First-principles data

## SnIrO$_4$ (I4$_1$md, no. 109)
MACE-MPA-0 (machine-learned potential) results
V/N: 11.9 Å³/atom

## B2 YAu (Pm-3m, no. 221)
DFT-PBE results
unit cell dimension a: 3.604 Å
mass density: 10.14 g/cm^3
average nearest-neighbor distance: 3.121 Å
average distance between Au and its 8 nearest neighbours: 3.121 Å
observed: a = 3.559 Å (diffraction)

## MgGa$_3$ (P6$_3$/mmc, no. 194), cadmium substitutional on magnesium, 1 in 6
DFT-r2SCAN results
density of states within about 0.4 eV of the Fermi energy: 0.387 states/eV per atom

## FeMnSSe(11-20) surface (R3m, no. 160), 5.2 Å film
DFT-r2SCAN results
net magnetization: 1.58 Bohr magnetons per atom

## Pt$_3$PdSi$_4$ (Pm, no. 6), neutral palladium vacancy, 32-atom cell
r2SCAN+SOC results
density of states within about 0.4 eV of the Fermi energy: 0.249 states/eV per atom

## AlGa$_5$Se$_3$S$_3$, sheet
PET-OMat-S (machine-learned potential) results
remark: doubtful: the cell and its end members may not have kept one structure
alloy formation energy referenced to the corresponding Al$_2$SeS and Ga$_2$SeS sheets: 2.664 meV per atom

## ScGe$_2$SbSe$_5$ (P3m1, no. 156)
rev-vdW-DF2 results
remark: doubtful
direction-averaged hole mass m$_h$ (harmonic mean): 0.926 m_e

## zirconium molybdate (ZrMo$_2$O$_8$) (P-3m1, no. 164), sheet, 2 layers
HSE06@PBE results
calculated band gap: 5.04 eV

## TiBr2Cl2 (C2)
r2SCAN+D3(BJ) results
V/N: 27.0 Å³/atom

## Sb2SSeTe (P21/m), nanosheet, 2-layer stack
r2SCAN+rVV10 results
direction-averaged hole mass m$_h$ (harmonic mean): 0.757 m_e

## Cu$_2$As (P4/nmm, no. 129), neutral copper self-interstitial, 24-atom cell, Cu-rich
PET-OMat-S (machine-learned potential) results
defect formation enthalpy ΔH$_f$: 0.65 eV

## Sn$_2$PbSeTe$_2$ (P3m1, no. 156)
DFT-PBEsol results
V/N: 30.2 Å³/atom

## CoNi$_3$Si$_8$ (Cmmm, no. 65), ruthenium substitutional on nickel (site 1 of 2), 1 in 6
DFT-PBEsol results
substitution energy: 0.31 eV

## Ga5AsSb4 (Imm2), (100) surface, 4.3 Å film
SevenNet-0 (machine-learned potential) results
surface formation energy: 0.30 J m⁻²

## SiCO4 (C2221), Ga substituting for C, 1 in 4
SCAN results
remark: doubtful: it includes the strain energy of another functional's geometry
substitution energy: 0.32 eV

## chromium monoboride (CrB) (Cmcm, no. 63), neutral hydrogen at an interstitial site, 24-atom cell
DFT-PBEsol results
density of states within about 0.4 eV of the Fermi energy: 0.655 states/eV per atom

## Mg$_3$CdZn$_2$O$_6$ (P3m1, no. 156)
DFT-PBE results
unit cell dimension a: 3.339 Å
unit-cell edge length c: 16.13 Å

## ordered Ge$_{0.5}$Si$_{2.5}$N$_4$ (I-4, no. 82), gallium substitutional on silicon (site 2 of 2), 1 in 20
DFT-r2SCAN results
total spin moment per cell: 1 μB
maximum spin magnetic moment on a single atom: 0.065 μB

## palladium (Pd), (311) film, about 10 Å thick, with Cu for the outermost Pd
DFT-PBEsol results
average nearest-neighbor distance: 2.608 Å
z$_{max}$ − z$_{min}$ of the atomic positions: 8.806 Å
nearest-neighbour separation between a substitutional atom and the host film: 2.530 Å

## ordered W$_{0.5}$Mo$_{0.5}$O$_2$ (P-6m2, no. 187), chlorine substitutional on oxygen (next to 3 W), 6.25% Cl
PBE+D3(BJ) results
total spin moment per cell: 1 μB
maximum spin magnetic moment on a single atom: 0.162 μB

## GST124 (GeSb$_2$Te$_4$) (R3m, no. 160), sulfur substitutional on tellurium (next to 3 Sb), 1 in 16
PET-OMat-S (machine-learned potential) results
substitution energy: 0.01 eV

## HfMo$_2$ (Fd-3m, no. 227), neutral molybdenum vacancy, 24-atom cell
DFT-r2SCAN results
density of states within about 0.4 eV of the Fermi energy: 0.718 states/eV per atom

## iron (Fe), (111) film, about 10 Å thick
DFT-PBEsol results
remark: doubtful
density of states within about 0.2 eV of the Fermi energy: 1.658 states/eV per atom
spin polarization near the Fermi level: 7.12 %
maximum spin magnetic moment on a single atom: 1.390 μB

## Al$_5$GaAs$_6$(10-10) surface (P31m, no. 157), 18.2 Å film
HSE06@PBE results
calculated E$_g$ (direct): 2.245 eV